ordered Sc$_{0.5}$In$_{0.5}$N (P3m1), C incorporated on the N sublattice (site 4 of 6), 1 in 18 by PBEsol => substitution energy 3.5 eV
Mg$_{3}$P$_{2}$ (magnesium phosphide) (Pn$\bar{3}$m), (111) surface plane, 7.0 Å film by PET-MAD-S 1.6 (machine-learned potential) => surface energy 0.5 J/m²
ordered W$_{0.5}$Mo$_{0.5}$S$_{2}$ (P$\bar{6}$m2) by PBE+D3(BJ) => lattice constant a 3.152 Å, lattice constant c 12.12 Å, density 6.501 g/cm³, mean distance to the nearest neighbour 2.404 Å, mean distance from Mo to its 6 nearest neighbours 2.400 Å
clinosafflorite (cobalt diarsenide), (001) surface plane, 5.3 Å film by PBEsol => mean distance to the nearest neighbour 2.245 Å, distance between the film's outermost nuclei 3.123 Å, shortest distance between two atoms 2.220 Å
TaGaAs(001) surface (C2), 11.3 Å film by PBEsol => surface energy 1.8 J/m²
NiSnSb$_{2}$(11$\bar{2}$0) surface (R3m), 8.4 Å film by PBEsol => mean distance to the nearest neighbour 2.547 Å, distance between the film's outermost nuclei 6.176 Å, shortest distance between two atoms 2.464 Å
ordered Rb$_{0.75}$Na$_{0.25}$ (Fm$\bar{3}$m) by PBEsol => density 1.654 g/cm³, mean distance to the nearest neighbour 4.499 Å, lattice constant a 10.39 Å, mean distance from Rb to its 8 nearest neighbours 4.499 Å, mean distance from Na to its 8 nearest neighbours 4.499 Å
MnNbSi$_{2}$(001) surface (P2$_{1}$), 14.3 Å film by PBEsol => mean distance to the nearest neighbour 2.348 Å, distance between the film's outermost nuclei 12.39 Å, shortest distance between two atoms 2.282 Å
SnSi$_{2}$Ge$_{3}$ (P3m1) by PBEsol => energy of formation 0.1 eV per atom
Ca$_{3}$Ag$_{3}$As$_{2}$P (P$\bar{6}$2m) by PBE (remark: doubtful: it includes the strain energy of another functional's geometry) => energy of mixing from CaAgAs and CaAgP in the P-62m structure 5.426 meV/atom
tetragonal tungsten disilicide(001) surface (I4/mmm), 7.9 Å film by PBE => work function 4.5 eV [lab value: WSi2 (I4/mmm): work function = 4.7 eV (approximate mid-value of reported values)]
TiCrC$_{2}$(11$\bar{2}$0) surface (R$\bar{3}$m), 7.3 Å film by PBEsol => surface energy 3.1 J/m²
ZnSiN$_{2}$ (zinc silicon nitride) (R3m), O incorporated on the N sublattice (next to 1 Si), 1 in 14 by PBE => lattice constant a 3.097 Å, lattice constant c 15.70 Å, mean distance from the doped site to its nearest neighbour 1.650 Å, change in volume per atom 0.845 %
RuCuAl$_{4}$ (R$\bar{3}$m) by PBEsol => lowest optical phonon at the zone centre (negative if imaginary) 93.42 cm⁻¹
ordered HgS$_{0.5}$Se$_{0.5}$(11$\bar{2}$0) surface (P3m1), 8.5 Å film by PBE => ionization potential 5.5 eV
Cu$_{2}$InGaO$_{4}$ (Pmma) by HSE06 => computed widest gap near the Fermi level 1.935 eV, computed gap between filled and empty levels 1.935 eV
HfTiS$_{3}$Se (P3m1), neutral Se-site vacancy, 24-atom cell by optB86b-vdW (remark: doubtful: the moment doesn't fit the electron count, so bands are partly filled on this k-mesh) => net spin moment of the cell 1.127 μB, largest spin moment on one atom 0.182 μB
MgAl$_{2}$ (P$\bar{3}$m1), neutral Al-site vacancy, 27-atom cell, Al-rich by LDA => defect formation energy 0.9 eV
ordered Ta$_{0.5}$Nb$_{0.5}$(110) surface (Pm$\bar{3}$m), 13.9 Å film by PBEsol => density of states within about 0.2 eV of the Fermi level 1.310 states/eV per atom
ZrO$_{2}$ (zirconium oxide) (Pca2$_{1}$), (100) surface plane, 5.3 Å film by vdW-DF-cx (remark: doubtful: it includes the strain energy of another functional's geometry) => surface energy 1.6 J/m² [lab value: ZrO2 (monoclinic, P21/c): mean surface energy = 3.4 J/m² (surface enthalpy, anhydrous surface, averaged over facets, calorimetry on nanoparticles)]
SnGeO2 (P4/nmm), F substituting for O (next to 4 Sn), 1 in 16 by SevenNet-l3i5 (machine-learned potential) (remark: doubtful: it includes the strain energy of another functional's geometry) => substitution energy -0.3 eV
ZrSSe (P3m1) by HSE06@PBE => computed widest gap near the Fermi level 1.504 eV, computed gap between filled and empty levels 1.504 eV [lab value: ZrSSe (P-3m1): band gap = 1.46 eV (single crystal, n-type, approximate)]
ZnTe (F-43m) by bond-order (force field) => volume 27 Å³ per atom [lab value: volume = 28.22 Å³/atom (diffraction)]
HfTa$_{2}$C$_{3}$ (P$\bar{3}$m1) by PET-OMat-S (machine-learned potential) => volume 12 Å³ per atom
WTeO$_{6}$(10$\bar{1}$0) surface (R$\bar{3}$), 5.9 Å film by PBEsol => mean distance to the nearest neighbour 1.797 Å, distance between the film's outermost nuclei 6.871 Å, shortest distance between two atoms 1.690 Å
CaCd$_{2}$As$_{2}$(11$\bar{2}$0) surface (P$\bar{3}$m1), 8.9 Å film by BLYP => electron affinity 3.7 eV
ordered Ge$_{0.25}$Si$_{0.75}$ (Cmcm) by HSE06@PBE => computed band gap 1.1 eV
SiO$_{2}$ (silicon dioxide) (P1) by MACE-MPA-0 (machine-learned potential) => volume 18 Å³ per atom [lab value: volume = 14.74 Å³/atom (diffraction)]
Au$_{2}$Ag(0001) surface (P$\bar{3}$m1), 7.0 Å film by PBEsol (remark: doubtful) => work function 5.1 eV
Rb$_{2}$KAuO (P4/mmm) by MACE-MPA-0 (machine-learned potential) => energy of formation -0.8 eV per atom
InScO3 (P3m1), (11-20) surface, 10.1 Å film by r2SCAN => surface energy 1.6 J/m²
half-Heusler MgCuBi, Sn incorporated on the Bi sublattice, 1 in 8 by PBEsol => lattice constant a 6.310 Å, mean distance from the doped site to its 4 nearest neighbours 2.668 Å, change in volume per atom -1.190 %